First-principles data

Crystal; Space group; Case; measured; Theory; Remark; Result
AcSBr; #129; -2.4% uniaxial deformation along [001]; -; PET-MAD-S 1.6 (machine-learned potential); -; volume per atom 31.0 A^3/atom
InGa5P5Sb; P3m1; +2.4% biaxial strain in the (0001) plane, other dimensions held; -; r2SCAN meta-GGA; -; "average nearest-neighbour interatomic distance 2.426 Å; min. In–1NN distance 2.529 Å; maximum distance from In to its first-shell neighbors 2.579 Å"
Be2Zn3Se3Te2; R3m; -; -; vdW-DF3-opt2; doubtful: it includes the strain energy of another functional's geometry; formation energy from the elements -0.54 eV atom⁻¹
Ir3Li; P4/mmm; -; Ir3Li (Imm2): volume = 13.57 Å³/atom (diffraction); SevenNet-l3i5 (machine-learned potential); -; volume per atom 14.1 A^3/atom
Al2B3N5; #44; biaxially strained by +2% in the (001) plane; -; PBEsol+D3(BJ); -; calculated bandgap energy 2.97 eV
Zn5S2Te3; #119; -; -; DFT (PBEsol); -; frequency of the lowest Γ-point optical mode (negative values denote imaginary frequencies) 43.61 cm⁻¹
FeC2N2S2; #12; -; -; r2SCAN+rVV10; not the ground state; magnetic moment 0.57 Bohr magnetons per atom
KNaCdSe2; #119; -; -; r2SCAN meta-GGA; -; "theoretical density 3.895 g/cm³; average nearest-neighbour interatomic distance 2.944 Å; lattice parameter along the a axis 4.459 Å; unit-cell edge length c 14.26 Å; average distance from the Se site to its 4 nearest neighbors 2.754 Å"
Nb5VCN5; #156; -; -; r2SCAN meta-GGA; -; volume per atom 10.6 A^3/atom
Mg3Y; Pm-3m; -; -; PET-MAD-S 1.6 (machine-learned potential); -; frequency of the lowest Γ-point optical mode (negative values denote imaginary frequencies) 153.4 cm⁻¹
K3BO3; #176; -; -; DFT (PBEsol); -; formation energy from the elements -1.96 eV atom⁻¹
BaMgO2; #152; -; -; LAK; doubtful: it includes the strain energy of another functional's geometry; formation energy from the elements -2.87 eV atom⁻¹
InAl3As3Sb; P3m1; -; -; DFT (PBEsol); without LO-TO splitting; maximum zone-center phonon frequency (no LO-TO splitting) 368 cm⁻¹
K2CaGe2S4; #12; -; -; r2SCAN meta-GGA; doubtful; "average high-frequency dielectric constant 6.104; long-wavelength refractive index n∞ averaged over polarisation directions 2.471"
ZrPd2Al; #71; -; -; DFT (PBEsol); -; volume per atom 16.3 A^3/atom
GeMoTe3; #148; -; -; rVV10; -; volume per atom 29.4 A^3/atom
NbMo2; #63; pressurized to 4 GPa; -; HISS+SOC; -; DOS near EF (about ±0.2 eV) 0.354 states/eV per atom
B2AsN; #115; biaxially strained by +0.5% in the (001) plane; -; rev-vdW-DF2; -; volume per atom 9.7 A^3/atom
wurtzite MgTe; -; -3% uniaxial deformation along [11-20]; -; r2SCAN meta-GGA; -; ⟨ε⊥⟩ 0.958 %
ScAg2Ga2; I4/mmm; -; -; mBEEF; doubtful: it relaxed to a cell whose proportions differ from the given one's by over 8%; volume per atom 18.5 A^3/atom
In3N2P; #156; +3% uniaxial deformation along [11-20]; -; DFT (PBEsol); without LO-TO splitting; maximum zone-center phonon frequency (no LO-TO splitting) 528 cm⁻¹
Zr2CO; #123; -; -; rev-vdW-DF2; without LO-TO splitting; maximum zone-center phonon frequency (no LO-TO splitting) 522 cm⁻¹
vacancy-ordered double perovskite Cs2HfI6; -; -; -; HISS; -; calculated smallest valence-to-conduction band gap at the same k-point 3.542 eV
TaSiTe; #129; -; -; HSE06+D3(BJ); -; calculated bandgap energy 0.00 eV
HfSnS2; R-3m; -; -; SOGGA; -; volume per atom 22.2 A^3/atom
Y4Al3N7; #160; -; -; DFT (PBEsol); -; calculated smallest valence-to-conduction band gap at the same k-point 0.899 eV
4H-SnS2; -; biaxially strained by +2% in the (0001) plane; -; rev-vdW-DF2; -; "strain energy Es 7.575 meV/atom; average in-plane normal stress (+ tensile, − compressive) 2.620 GPa"
Mg2Cd3S5; #160; biaxially strained by -0.75% in the (0001) plane; -; HSE06 hybrid DFT; -; calculated bandgap energy 2.69 eV
HfTiVN3; P3m1; -; -; HSE06 hybrid DFT; -; formation energy from the elements -1.50 eV atom⁻¹
In2Ga2AsP3; #160; -; -; HSE06 hybrid DFT; -; volume per atom 23.9 A^3/atom
epsilon-Ti2N; -; biaxially strained by -1% in the (110) plane; -; MACE-MPA-0 (machine-learned potential); without LO-TO splitting; maximum zone-center phonon frequency (no LO-TO splitting) 585 cm⁻¹
BaPtTe; I41md; -; -; WC; -; DOS near EF (about ±0.2 eV) 0.089 states/eV per atom